NaYbSe2 (R-3m): theory against experiment

Lattice constant a
- measured: 4.054 Å (phase I, rhombohedral, hexagonal axes, powder, synchrotron XRD)
- measured: 4.057 Å (298 K, diffraction)
- calculated, DFT (PBE): 4.079 Å
- calculated, DFT (PBEsol): 4.02 Å

Highest zone-center phonon (calculated without LO-TO splitting)
- measured: 172.8 cm⁻¹ (single crystal, 3.3 K, Raman)
- calculated, DFT (PBE): 182.4 cm⁻¹
- calculated, DFT (PBEsol): 187.2 cm⁻¹

Lattice constant c
- measured: 20.746 Å (phase I, rhombohedral, hexagonal axes, powder, synchrotron XRD)
- measured: 20.772 Å (single crystal, 298 K, single-crystal X-ray diffraction)
- calculated, DFT (PBE): 20.99 Å
- calculated, DFT (PBEsol): 20.68 Å